Computed values

Within r2SCAN meta-GGA, a (103)-oriented surface of Fe3Ir4 (space group #139) (remark: perhaps lowered by a distortion) is found to have a surface energy of 2.47 J/m².

Within GGA-PBEsol, Ni2HfSi (space group #62) is found to have a bulk modulus of 196 GPa.

Fe3Co4Ga (space group #229) was studied in r2SCAN meta-GGA, where its largest atomic moment equals 3.05 μB, its magnetisation equals 1.89 T, its size of the spin polarisation at Fermi level equals 64 % and its lead of parallel spins over the best other order equals 199 meV per magnetic atom.

Within r2SCAN meta-GGA, Pr2AsSe (space group #166) (spin-restricted) is found to have a density of 6.49 g/cm³ and a states at Fermi level of 0.356 per eV per atom.

Within GGA-PBEsol, a (10-1)-oriented surface of Cu2ZrTe3 (space group #12) is found to have a surface energy of 0.32 J/m².

Ga2AlAsTe3 (space group Cc) was studied in r2SCAN+rVV10, where its formation energy equals -0.43 eV per atom.

A (2-1-11)-oriented surface of Ba3MgSi2O8 (space group #147) was studied in r2SCAN meta-GGA (remark: may be polar), where its surface energy equals 0.99 J/m².

Within r2SCAN+rVV10, Fe at an interstitial site (Fe_i) in ordered InAs0.875P0.125 (space group #216) is found to have a binding energy of one added Fe atom of -2.85 eV, a volume that one added Fe atom takes up of 20.3 Å³ and a change of the cell's net moment with one Fe atom added of 2.14 μB.

Within r2SCAN meta-GGA, LuTi7N8 (space group #225) is found to have a formation energy of -1.90 eV per atom.

When CaFeO2 (P4/mmm) is measured, the volume is 12.69 Å³/atom (diffraction). distorted infinite-layer CaFeO2 was studied in r2SCAN meta-GGA, where its volume equals 12.5 Å³ per atom.

CaCu3Ir4O12 (space group Im-3) was studied in r2SCAN meta-GGA, where its shear modulus equals 77 GPa and its Young's modulus equals 209 GPa.

Within r2SCAN+rVV10, ordered Mg0.25Hg0.25Zn0.5S (space group #121) is found to have a density of 4.67 g/cm³, an energy above competing phases of 41 meV/atom and a cohesive energy of 3.21 eV/atom.